First-principles data

SevenNet-l3i5 (machine-learned potential) gives SrMgCu$_{4}$Sn$_{2}$ in R$\bar{3}$m, #166 a Hill-averaged shear modulus G$_{H}$ of 12.63 GPa, a Hill-averaged Young's modulus of 35.59 GPa, an elastic constant C$_{11}$ of 105.2 GPa, an elastic constant C$_{12}$ of 65.56 GPa, an elastic constant C$_{13}$ of 41.90 GPa and an elastic constant C$_{33}$ of 85.81 GPa.
Stillinger-Weber (force field) predicts that Hg$_{2}$Cd$_{3}$Se$_{4}$Te in Imm2, #44 ((100) in-plane biaxial strain of +1%) has an atomic volume of 29.3 Å³/atom.
PBE0-1/3 gives RbCaLuF$_{6}$ in P$\bar{6}$, #174 a theoretical bandgap of 11.21 eV.
HSE06 gives ordered K$_{0.5}$Rb$_{2.5}$CuBr$_{2}$ in C2/m, #12 a ρ$_{calc}$ of 2.939 g/cm3, a mean nearest-neighbour distance of 3.453 Å, an a-axis lattice constant of 8.569 Å, a b of 14.94 Å, a length of lattice vector c of 8.567 Å and a conventional unit cell angle β of 109.8 degrees.
LDA gives Fe$_{2}$ZnSi in P4/mmm, #123 (uniaxial [001] strain of +4.5%) an orbital moment of the most magnetic element of 0.039 μ_B.
r2SCAN gives Pb$_{4}$MnSe$_{2}$Te$_{3}$ in I4mm, #107 (remark: not the ground state) an E$_{form}$ of -0.54 eV per atom.
WC gives Ba$_{2}$RuFeS$_{6}$ in Fm$\bar{3}$m, #225 a magnetic moment of 0.52 μB/atom.
r2SCAN gives Mo$_{3}$Ru$_{3}$Ga$_{2}$ in R3m, #160 an atomic volume of 14.4 Å³/atom.
PBEsol gives Zr$_{2}$Fe$_{3}$Ni in R$\bar{3}$m, #166 (remark: not the ground state) an E$_{form}$ of -0.32 eV per atom.
PET-OMat-S (machine-learned potential) gives V2WMn2 in R-3m an elastic constant C$_{44}$ of 99.30 GPa, a ν$_{VRH}$ of 0.299, a longitudinal sound velocity v$_{l}$ (polycrystalline) of 5.595 km s⁻¹, a transverse wave speed c$_{T}$ in a polycrystalline solid of 2.998 km s⁻¹ and a Debye temperature Θ$_{D}$ from the average sound velocity of 425.4 K.
Experimentally, unstrained YbMn2Ge2 (I4/mmm) has an ordered moment of 3.03 μB (powder, for Mn, 10 K, neutron diffraction). PBEsol gives YbMn2Ge2 in I4/mmm (+1.6% biaxial strain in the (001) plane) (remark: not the ground state; 4f moments left out) an average DOS within approximately ±0.2 eV of the Fermi level of 0.595 states/eV per atom, a degree of spin polarisation around E$_{F}$ of -31.74 %, a largest local spin magnetic moment μ$_{spin}$ of 2.123 μ_B, an energy relative to the unstrained structure of 3.898 meV per atom and a mean in-plane normal stress in the tension-positive convention of 2.581 GPa.
BEEF-vdW gives Nb$_{8}$Co$_{4}$SnSb$_{3}$ in Cm, #8 ((100) in-plane biaxial strain of -3.6%) a theoretical bandgap of 0.00 eV.
PBEsol predicts that Rb2MnFeC6N6 in Fm-3m (+0.5% uniaxial strain along [111]) has a theoretical bandgap of 0.00 eV.
DD-r²SCANH predicts that C$_{4}$H$_{8}$N$_{10}$O$_{8}$ in P$\bar{1}$, #2 ((001) in-plane biaxial strain of -3%) has a theoretical bandgap of 5.28 eV.
PBEsol+D3 predicts that C$_{8}$H$_{8}$Br$_{4}$ in P2$_{1}$/c, #14 has a theoretical bandgap of 3.42 eV.
vdW-DF2 predicts that MnRh$_{2}$S$_{4}$ in Fd$\bar{3}$m, #227 (remark: without LO-TO splitting) has a highest optical phonon frequency at Γ of 320 cm^-1.
PBEsol gives Ta2TiSi3C6 in P3m1 (+3% biaxial strain in the (11-20) plane) (remark: doubtful: the average over energy may be far from the value at the Fermi level itself, and can even change the other way) an average DOS within approximately ±0.4 eV of the Fermi level of 0.318 states/eV per atom.
rVV10 predicts that C$_{6}$H$_{10}$Cl$_{4}$N$_{4}$Sn in P$\bar{1}$, #2 (4 GPa) has an atomic volume of 11.2 Å³/atom.
optPBE-vdW predicts that Pt$_{2}$ZrTeSe$_{5}$ in Cm, #8 has a hole effective mass (harmonic mean over directions) of 0.738 m0.
HSE06+D3 predicts that CB4Cl6O in R3m (+4.5% shear strain between [11-20] and [0001]) (remark: doubtful: two programs disagree under rVV10) has a conduction-band effective mass of 2.66 m0.
MACE-MPA-0 (machine-learned potential) gives CoNi$_{2}$In$_{4}$ in R$\bar{3}$m, #166 a minimum optical phonon frequency ω$_{min}$ at the Γ point (imaginary modes negative) of 73.72 cm^-1.
PBEsol predicts that NbW$_{2}$CN$_{2}$ in Amm2, #38 (uniaxial [100] strain of -1%) has a theoretical bandgap of 0.00 eV.
PBEsol+DMFT predicts that ZrHf$_{4}$Co in P4/mmm, #123 (uniaxial [001] strain of +1.2%) has a largest long-lived d-shell local moment in the paramagnetic state of 0.432 μ_B, an instantaneous d-shell moment (maximum over sites) of 1.473 μ_B and a quasiparticle mass renormalization of 1.215.
r²SCAN-L predicts that alpha-TiAu (ε = +1.6% along [001], all other strain components zero) has an average DOS within approximately ±0.2 eV of the Fermi level of 0.527 states/eV per atom, an average v$_{F}$ of 3.986 10⁵ m/s, an energy relative to the unstrained structure of 2.009 meV per atom and an axial stress under uniaxial loading (tensile positive) of 2.712 GPa.
PBEsol predicts that HoMn$_{2}$ in Fd$\bar{3}$m, #227 has an atomic volume of 14.5 Å³/atom.
PBEsol gives PbCdSn$_{2}$S$_{4}$ in P2/m, #10 a Hill-averaged shear modulus G$_{H}$ of 27.48 GPa, a Hill-averaged Young's modulus of 72.19 GPa, a ν$_{VRH}$ of 0.313, a longitudinal sound velocity v$_{l}$ (polycrystalline) of 4.064 km s⁻¹, a transverse wave speed c$_{T}$ in a polycrystalline solid of 2.119 km s⁻¹ and a Debye temperature Θ$_{D}$ from the average sound velocity of 247.4 K.
r2SCAN gives FeCoSe$_{3}$ in Cmc2$_{1}$, #36 (remark: doubtful: it includes the strain energy of another functional's geometry) an E$_{form}$ of -0.23 eV per atom.
SevenNet-0 (machine-learned potential) gives Cs2LiRuC6N6 in Fm-3m an atomic volume of 20.0 Å³/atom.
MS-PBEl gives Cd$_{4}$ZnSeTe$_{4}$ in Cm, #8 a hole effective mass (harmonic mean over directions) of 0.193 m0.
PBEsol gives Pt$_{4}$Cd$_{2}$InGa in P4/mmm, #123 an average DOS within approximately ±0.4 eV of the Fermi level of 0.319 states/eV per atom.
PBEsol predicts that LuBiO4 in P21/c (+1% uniaxial strain along [001], other dimensions held) has a theoretical bandgap of 0.65 eV.
sX-LDA predicts that HfTiVS$_{6}$ in P312, #149 has a theoretical bandgap of 0.00 eV.